* Nb2Se in P4/nmm: r2SCAN+rVV10 theoretical band gap 0.00 eV
* AlCu2GaS4 in I-4: DFT-r2SCAN theoretical band gap 1.71 eV
* Cd4MgO5 in I4/m: DFT-HSE06 theoretical band gap 1.33 eV
* Pb4SnS5 in I4/mmm: r2SCAN+rVV10 (remark: without spin-orbit coupling) theoretical band gap 0.17 eV; vs lab value: Pb0.8Sn0.2S (alloy, Pnma): band gap = 1.22 eV (295 K, diffuse reflectance)
* EuIn2Ir in Cmcm: DFT-r2SCAN theoretical band gap 0.00 eV
* Gd-211 (BaCuGd2O5): DFT-HSE06 theoretical band gap 3.63 eV
* La4Pt4Sr in Pnma: DFT-r2SCAN theoretical band gap 0.00 eV
* NaO4Re in I4_1/a: an optimally tuned hybrid with spin-orbit coupling theoretical band gap 6.24 eV
* Pd5Pt5V2 in C2/m: r2SCAN+rVV10 theoretical band gap 0.00 eV
* BaSr4Ti5O15 in P4/mmm: DFT-HSE06 theoretical band gap 3.32 eV; vs lab value: Ba0.2Sr0.8TiO3 (alloy, Pm-3m): smallest direct gap = 3.63 eV (film, optical transmission)
* B4DyW in Pbam: DFT-HSE06 (remark: 4f levels left out) theoretical band gap 0.38 eV
* Hg5STe4 in I-4: r2SCAN+rVV10 theoretical band gap 0.00 eV
* chalcopyrite MgSnAs2 in I-42d: DFT-HSE06 theoretical band gap 1.24 eV
* Ca3SO6 in R-3: DFT-HSE06 theoretical band gap 6.03 eV
* BHKO9P2Sc in P-1: DFT-HSE06 theoretical band gap 7.11 eV
* CaCr2Mg28O32Sn in Fmm2: DFT-HSE06 theoretical band gap 2.22 eV
* NiO4Rh2 in I4_1md: r2SCAN+U theoretical band gap 1.13 eV
* AgAs2In3S2 in P-4m2: HSE06+D3 theoretical band gap 0.79 eV
* GaGeNaS4 in I-4: DFT-HSE06 theoretical band gap 3.94 eV
* La7Nb24O72Sc in P1: DFT-r2SCAN theoretical band gap 2.58 eV
* Al2S5Zn2 in P2_1: DD-RSH-CAM with spin-orbit coupling theoretical band gap 5.01 eV
* AgGaHg2S4 in I-42m: DFT-HSE06 theoretical band gap 1.22 eV
* CaO4S in Cmcm: DFT-HSE06 theoretical band gap 7.55 eV
* Ruddlesden-Popper Ba2O4Sn in I4/mmm: DFT-HSE06 theoretical band gap 4.37 eV
* Nb4O18Ra2Ti3 in P2_1/c: DFT-HSE06 theoretical band gap 4.30 eV
* IPrRh in P-3m1: DFT-HSE06 (remark: 4f levels left out) theoretical band gap 0.00 eV
* PbSb2Zn in I-42d: DFT-HSE06 theoretical band gap 0.00 eV
* Cd2MgS3 in Cmc2_1: DFT-HSE06 theoretical band gap 2.94 eV
* GaIn3N4 in Cm: DFT-r2SCAN theoretical band gap 0.33 eV
* AgAuS3Te in P2_1/c: DFT-HSE06 theoretical band gap 1.70 eV
* O5STi in Pnma: DFT-HSE06 theoretical band gap 3.71 eV
* O4ScY in Cm: evGW0 theoretical band gap 6.62 eV